Calculations on Al2InPAs2 [No. 119] (at a pressure of 1 GPa) with PET-OMat-S (machine-learned potential) yield a volume of 24.0 Å³ per atom. With BLYP, we obtain for GaKCsCl5 [No. 44] a volume of 38.7 Å³ per atom. With r²SCAN+D3(BJ)-ATM, we obtain for Ag2MgGeSe4 [No. 82] a volume of 25.5 Å³ per atom. Calculations on PbSnCd2PAs3 [No. 1] with DFT-HSE06 yield a volume of 28.4 Å³ per atom. Calculations on Y2Ba2O5 [No. 12] with MACE-MPA-0 (machine-learned potential) yield a volume of 18.0 Å³ per atom. With r²SCAN+D3(BJ)-ATM, we obtain for CuY2ScN [P4/mmm] a volume of 19.5 Å³ per atom. Calculations on Pt4Nb3Ta5 [No. 107] with mBEEF yield a volume of 16.6 Å³ per atom. With SevenNet-l3i5 (machine-learned potential), we obtain for W3TaN4 [No. 35] a volume of 10.5 Å³ per atom. With DFT-PBEsol, we obtain for sodium triniobate (NaNb3O8) [No. 15] a volume of 12.2 Å³ per atom. Measurements on NaNb3O8 (Pmmn) find a volume of 14.05 Å³/atom (diffraction). With PET-OMAD-S (machine-learned potential), we obtain for Al3CuRu2 [No. 65] a volume of 13.0 Å³ per atom. With DFT-PBEsol, we obtain for Al2In4As3Sb3 [No. 156] a volume of 29.4 Å³ per atom. Calculations on Ba2FeO2F2 [I4/mmm] with DFT-PBEsol yield a volume of 16.3 Å³ per atom. With optPBE-vdW, we obtain for W2HfS6 [No. 162] a volume of 20.0 Å³ per atom. Calculations on Mg3Sc6Hf2Ti [Cmmm] with BEEF-vdW yield a volume of 22.9 Å³ per atom. Calculations on MgZn3Te4 [P-43m] with PET-OMat-S (machine-learned potential) yield a volume of 30.8 Å³ per atom. Calculations on OsK2O2Cl4 [No. 139] with r²SCAN+D3(BJ)-ATM yield a volume of 22.9 Å³ per atom. Experiment gives it a volume of 23.76 Å³/atom (diffraction).